Computed values

Experimentally, O3PrV (Pm-3m) has a volume of 11.77 Å³/atom (diffraction). At the DFT-r2SCAN level, O3PrV (Pm-3m, no. 221) (remark: doubtful) shows a V/N of 12 Å³/atom. At the DFT-HSE06 level, a (100) slab of CeNiSb2 (P4/nmm, no. 129) (13.0 Å thick layer) (remark: doubtful: it includes the strain energy of another functional's geometry) shows a surface formation energy of 1.1 J/m^2.